With BEEF-vdW, we obtain for AlGeTaO6 in P42nm, #102 (+2% [001] uniaxial strain) a hole effective mass mh* harmonically averaged over directions of 1.664 mₑ.

With SCAN+rVV10, we obtain for K2Ca2SbBi in P4mm, #99 a hole effective mass mh* harmonically averaged over directions of 2.211 mₑ.

Calculations on C7H4BrNO in P21, #4 with rVV10 (remark: doubtful) yield a hole effective mass mh* harmonically averaged over directions of 6.915 mₑ.

With DFT (LDA), we obtain for ZnPb3O4 in Amm2 a hole effective mass mh* harmonically averaged over directions of 1.774 mₑ.

With r²SCAN+rVV10, we obtain for CoTeI in P21/m, #11 a hole effective mass mh* harmonically averaged over directions of 1.245 mₑ, a VRH shear modulus G of 17.71 GPa, a polycrystalline Young's modulus (Hill) of 44.68 GPa and a Hill-averaged Poisson ratio of 0.261.

Calculations on MgNiSn2O6 in R3 with DFT-r2SCAN (remark: doubtful) yield a hole effective mass mh* harmonically averaged over directions of 2.211 mₑ.

With DFT-r2SCAN, we obtain for Rb3AlF6 in I4/mmm (on the lattice of Cs3AlF6) (remark: doubtful) a hole effective mass mh* harmonically averaged over directions of 7.055 mₑ.

Calculations on Ag2YNaCl6 in R3, #146 (under an applied pressure of 6 GPa) with DFT-HSE06 (remark: doubtful) yield a hole effective mass mh* harmonically averaged over directions of 2.393 mₑ.

With DFT-r2SCAN, we obtain for CaCuRbS2 in Cmme, #67 a hole effective mass mh* harmonically averaged over directions of 1.988 mₑ.

Calculations on monoclinic WO3 in P21/c (+4.5% shear strain between [010] and [001]) with HISS yield a hole effective mass mh* harmonically averaged over directions of 1.623 mₑ.

Calculations on ScRb2SbSe4 in P2/m, #10 with DFT-PBEsol (remark: doubtful) yield a hole effective mass mh* harmonically averaged over directions of 0.497 mₑ.

With GAM, we obtain for zircon-type HfSiO4 (+0.5% [001] uniaxial strain) a hole effective mass mh* harmonically averaged over directions of 2.426 mₑ, an E_strain of 0.243 meV/atom and a uniaxial tensile stress (negative in compression) of 1.766 GPa.

With DFT (LDA), we obtain for C6H10INO2 in P-1 (at 4 GPa) a hole effective mass mh* harmonically averaged over directions of 2.463 mₑ.

Calculations on C6H6Al2F2O4 in P-1, #2 with DFT (LDA) (remark: doubtful) yield a hole effective mass mh* harmonically averaged over directions of 2.026 mₑ.

With DFT (LDA), we obtain for C10H6Cl2N2S2 in P-1 (at 2 GPa) (remark: doubtful) a hole effective mass mh* harmonically averaged over directions of 5.115 mₑ.

With DFT-r2SCAN, we obtain for cubic PbCsBr3 (-4.5% [001] uniaxial strain) a hole effective mass mh* harmonically averaged over directions of 0.153 mₑ, an E_strain of 15.50 meV/atom and a uniaxial tensile stress (negative in compression) of -2.810 GPa. Experiment gives unstrained PbCsBr3 (Pnma) a hole mass of 0.24 m_e (single crystal, angle-resolved photoelectron spectroscopy).

Calculations on ZrTiNi2Si2 in R3m with OFR2 yield a hole effective mass mh* harmonically averaged over directions of 0.947 mₑ.

Calculations on C4H10Se in P1, #1 ((010) biaxial strain, ε = +1%) with rVV10 yield a hole effective mass mh* harmonically averaged over directions of 5.324 mₑ.

Calculations on Si2H7NS in Cc, #9 with TASK (remark: doubtful) yield a hole effective mass mh* harmonically averaged over directions of 1.937 mₑ.

With DFT-r2SCAN, we obtain for Cs3Na6SbAs2O12 in I222 (+4.5% shear strain between [010] and [001]) (remark: doubtful) a hole effective mass mh* harmonically averaged over directions of 2.337 mₑ.

Calculations on polar orthorhombic ZrO2 ((010) biaxial strain, ε = -3%) with DFT-PBEsol yield a hole effective mass mh* harmonically averaged over directions of 2.381 mₑ, an E_strain of 25.43 meV/atom and a mean in-plane stress (negative in compression) of -11.75 GPa.

With DFT-r2SCAN, we obtain for MgMn4Se2Te3 in I-4m2 a hole effective mass mh* harmonically averaged over directions of 0.317 mₑ and a largest local spin magnetic moment μ_spin of 4.486 μ_B.

With DFT-PBEsol, we obtain for Ti3La4O12 in R-3, #148 ((0001) biaxial strain, ε = +1.6%) a hole effective mass mh* harmonically averaged over directions of 1.143 mₑ, an E_strain of 6.138 meV/atom and a mean in-plane stress (negative in compression) of 5.281 GPa.

Calculations on Cs2CrOBr5 in I4mm with BEEF-vdW yield a hole effective mass mh* harmonically averaged over directions of 1.290 mₑ and a largest local spin magnetic moment μ_spin of 1.177 μ_B.

Calculations on TaHfYO6 in P-31c, #163 with rSCAN (remark: doubtful) yield a hole effective mass mh* harmonically averaged over directions of 2.055 mₑ.

Calculations on SbS2 in C2/m, #12 ((001) biaxial strain, ε = +3%) with TASK yield a hole effective mass mh* harmonically averaged over directions of 0.392 mₑ.

With vdW-DF-cx, we obtain for Ti2GaCuS6 in R3, #146 (remark: doubtful: the gap is so narrow that the bands may be inverted) a hole effective mass mh* harmonically averaged over directions of 0.644 mₑ.

With DFT-PBEsol, we obtain for an ultrathin sheet of BiSb3SeTe5 (uniaxial strain of +4% in the sheet plane, transverse to the shortest primitive vector) a hole effective mass mh* harmonically averaged over directions of 0.338 mₑ, an E_strain of 8.376 meV/atom and a uniaxial stress as force per unit width (positive for tension) of 2.136 N/m.

Calculations on MgNa2SiSe4 in I-42m with DFT-PBEsol yield a hole effective mass mh* harmonically averaged over directions of 1.075 mₑ, a VRH shear modulus G of 4.41 GPa, a polycrystalline Young's modulus (Hill) of 12.69 GPa, an elastic stiffness coefficient c11 of 39.53 GPa and an elastic stiffness coefficient c12 of 33.90 GPa.

Calculations on AuNa2K3O2Te in P-4m2, #115 (biaxially strained by +2% in the (001) plane, cell otherwise fixed) with DFT (LDA) yield a hole effective mass mh* harmonically averaged over directions of 1.287 mₑ, an E_strain of 4.169 meV/atom and a mean in-plane stress (negative in compression) of 1.272 GPa.

Calculations on C8H6N2O2Se4 in P-1 (on the lattice of C8H6N2O2S4) with r²SCAN+D3(BJ)-ATM yield a hole effective mass mh* harmonically averaged over directions of 0.418 mₑ.

Calculations on C20H16Br2 in P-1, #2 with HSE06+D3 (remark: doubtful) yield a hole effective mass mh* harmonically averaged over directions of 6.281 mₑ.